With HSE06+D3, we obtain for H$_{6}$NC$_{2}$OCl (space group P2$_{1}$/m) a calculated largest energy gap near the Fermi level of 5.851 eV and a calculated HOMO-LUMO gap of 5.851 eV. Calculations on RaSrHfSnO$_{6}$ (space group F$\bar{4}$3m) with TM yield a calculated largest energy gap near the Fermi level of 4.038 eV and a calculated HOMO-LUMO gap of 4.038 eV. Calculations on a neutral O interstitial in In2Ga3Al3Sb8 (space group P1) (32-atom cell) with r2SCAN0+SOC yield a calculated largest energy gap near the Fermi level of 1.393 eV and a calculated HOMO-LUMO gap of 1.393 eV. Calculations on Sn-site vanadium in SrSnS$_{3}$ (space group R$\bar{3}$) (1 of 6 replaced) with hybrid DFT (HSE06) yield a calculated largest energy gap near the Fermi level of 1.912 eV, a calculated HOMO-LUMO gap of 1.912 eV, a net spin magnetisation per cell of 1 Bohr magnetons and a maximum site-projected spin moment of 1.074 Bohr magnetons. Calculations on HfSnSe$_{4}$ (space group P$\bar{3}$m1) with r2SCAN+rVV10 yield a calculated largest energy gap near the Fermi level of 0.737 eV and a calculated HOMO-LUMO gap of 0.737 eV. Experiment gives MgTe (phase not stated) a band gap of 3.49 eV. With DSH, we obtain for MgTe (space group R-3m) a calculated largest energy gap near the Fermi level of 3.375 eV and a calculated HOMO-LUMO gap of 3.375 eV. With hybrid DFT (HSE06), we obtain for a $\mathrm{V_{Se}}^{0}$ center (site 5 of 5) in Mg$_{2}$Cd$_{4}$SSe$_{5}$ (space group Pm) (48 atoms per supercell) (remark: doubtful) a calculated largest energy gap near the Fermi level of 1.886 eV and a calculated HOMO-LUMO gap of 1.886 eV. Calculations on a $\mathrm{Rh_{Ni}}$ center in ilmenite nickel titanate (1 of 8 replaced) with DFT (r2SCAN) (remark: not the ground state) yield a calculated largest energy gap near the Fermi level of 1.375 eV and a calculated HOMO-LUMO gap of 0.000 eV. With DFT (r2SCAN), we obtain for Sb substituting for Te in BeZn3Te4 (space group P-43m) (1 in 16) a calculated largest energy gap near the Fermi level of 2.074 eV and a calculated HOMO-LUMO gap of 0.000 eV. Experiment gives Ag3PS4 (Pmn21) a band gap of 2.43 eV (powder, diffuse reflectance). With LAK, we obtain for Ag3PS4 (space group Pmn21) a calculated largest energy gap near the Fermi level of 1.871 eV and a calculated HOMO-LUMO gap of 1.871 eV. Experimentally, undoped InGaO3 (β-Ga2O3 type, C2/m) has a band gap of 3.3 eV (approximate). Calculations on a $\mathrm{Cr_{In}}$ center in hexagonal InGaO$_{3}$ (1 of 6 replaced) with hybrid DFT (HSE06) (remark: doubtful) yield a calculated largest energy gap near the Fermi level of 2.994 eV. Calculations on Na2H6N4C4O5F (space group Cm) (middle pair) with HISS yield a calculated largest energy gap near the Fermi level of 3.533 eV and a calculated HOMO-LUMO gap of 3.533 eV. Calculations on a neutral Sc-on-Y antisite (site 2 of 2) in Y3Sc4N7 (space group R-3m) (42-atom cell) with hybrid DFT (HSE06) yield a calculated largest energy gap near the Fermi level of 0.931 eV and a calculated HOMO-LUMO gap of 0.931 eV. With DFT (LDA), we obtain for a $\mathrm{Cd_{Cu}}$ center in Cu$_{2}$ZnSiS$_{3}$Se (space group Cm) (1 of 8 replaced) a calculated largest energy gap near the Fermi level of 0.718 eV and a calculated HOMO-LUMO gap of 0.000 eV. Calculations on a neutral Zn vacancy in ScZnCrO4 (space group Imma) (28-atom cell) with hybrid DFT (HSE06) yield a calculated largest energy gap near the Fermi level of 1.850 eV, a calculated HOMO-LUMO gap of 0.107 eV, a net spin magnetisation per cell of 0.000 Bohr magnetons and a maximum site-projected spin moment of 2.774 Bohr magnetons. Calculations on Al substituting for V (9-fold site) in SrV3O7 (space group Pmmn) (1 in 12) with DFT-PBEsol yield a calculated largest energy gap near the Fermi level of 0.424 eV and a calculated HOMO-LUMO gap of 0.000 eV.